compound & symmetry & system & method & volume [Å³ per atom] & expt. \\
\hline
CuAu2In & P4/mmm & - & r2SCAN+rVV10 & 17 & - \\
NbO & Pm$\bar{3}$m & - & optB88-vdW & 13 & volume = 12.44 Å³/atom (diffraction) \\
MgPb$_{2}$SnS$_{4}$ & P2/m & uniaxial strain ∥ [100]: +2.4% & HSE06 & 24 & - \\
Sn$_{3}$O$_{4}$ & P2$_{1}$/c & uniaxial strain ∥ [001]: +1% & rVV10 & 17 & - \\
Y$_{2}$ZrN$_{3}$ & P$\bar{3}$m1 & under an applied pressure of 4 GPa & HSE12s & 13 & - \\
In3BP4 & R3m & - & HISS & 22 & - \\
TmBi2O4Br & P4/mmm & -1.5% biaxial strain in the (001) plane & PBEsol & 17 & unstrained TmBi2O4Br (P4/mmm): volume = 16.95 Å³/atom (diffraction) \\
CaLa$_{2}$InO & P4/mmm & - & SG4 & 24 & - \\
epsilon-Au$_{3}$In & - & - & r2SCAN+SOC & 18 & volume = 17.98 Å³/atom (diffraction) \\
Zn$_{2}$Cd$_{3}$S$_{2}$Te$_{3}$ & Imm2 & - & r2SCAN & 28 & - \\
HgTe & F$\bar{4}$3m & +1% equibiaxial strain in (110) & vdW-DF3-opt2 & 36 & unstrained HgTe (F-43m): volume = 33.70 Å³/atom (diffraction) \\
Ga$_{5}$N$_{3}$As$_{2}$ & R3m & under an applied pressure of 7.5 GPa & HSE06 & 15 & - \\